ordered In0.2Ga0.4Al0.4As (010) surface (space group #44), film 4.0 angstroms in thickness | RPBE (remark: doubtful: it includes the strain energy of another functional's geometry) | specific surface energy: 0.39 J/m²
Mg4SiGe (space group P4/mmm), (101) surface, 3.6 Å film | MACE-MPA-0+D3(BJ) (machine-learned potential) | specific surface energy: 0.93 J/m²
TiNbSi4 (110) surface (space group #22), film 4.1 angstroms in thickness | DFT-PBE (remark: doubtful) | electronic density of states near the Fermi level (within about 0.2 eV): 0.731 states/eV per atom
ordered Sc0.5Al0.25In0.25N (space group #65) | DFT-PBE | average distance between Al and its 6 nearest neighbours: 2.132 Å
Ba6N2BiSb (space group #187) | DFT-PBE (remark: doubtful) | one-third of the trace of the high-frequency dielectric tensor: 11.07 | mean long-wavelength refractive index: 3.328
orthorhombic tridymite (SiO2) (space group #20), (110) face, film 13.1 angstroms in thickness | DFT-PBEsol | theoretical smallest valence-to-conduction band gap at the same k-point: 2.120 eV; vs lab value: bulk SiO2 (P42/mnm): optical gap = 8.75 eV (single crystal, 290 K, optical absorption threshold)
ordered Ta0.5Nb0.5As0.5P0.5 (010) surface (space group #44), film 5.1 angstroms in thickness | PET-OMat-S (machine-learned potential) (remark: doubtful: the cell's symmetry or starting geometry may have kept it from a lower structure) | specific surface energy: 2.41 J/m²
3C-SiC (space group #216) | DFT-r2SCAN | Γ-point frequency of the computational cell's topmost phonon branch: 834.0 cm^-1 | mixing enthalpy (reference states: C and Si, both in space group Fd-3m): -355.8 meV per atom
BaSn5 (space group #191) | r2SCAN+D3(BJ) (remark: doubtful) | electronic density of states near the Fermi level (within about 0.4 eV): 0.401 states/eV per atom
ordered NbAs0.5P0.5 (010) surface (space group #44), film 5.1 angstroms in thickness | DFT-PBEsol | vacuum work function: 4.46 eV
W4GeSi7 (space group Amm2), neutral Si vacancy (site 3 of 5), 24-atom cell, from the pure elements | DFT (LDA) (remark: doubtful: it includes the strain energy of another functional's geometry) | formation energy: 2.67 eV
C54 TiSi2 (010) surface, film 8.2 angstroms in thickness | DFT-PBEsol | specific surface energy: 2.17 J/m²
L12 PtCu3, substitutional Ir on the Pt site, substitution level 1/8 | DFT-PBE | electronic density of states near the Fermi level (within about 0.4 eV): 0.492 states/eV per atom
Ag3Zn, film, in (111) orientation,, film thickness ~9 Å | DFT-PBE | vacuum work function: 4.59 eV
Si2CGe (11-20) surface (space group #160), film 10.1 angstroms in thickness | DFT-PBEsol | electronic density of states near the Fermi level (within about 0.2 eV): 0.304 states/eV per atom
PbTiBr6 (space group R3), sheet, 1 layer | rSCAN | theoretical E_gap: 1.68 eV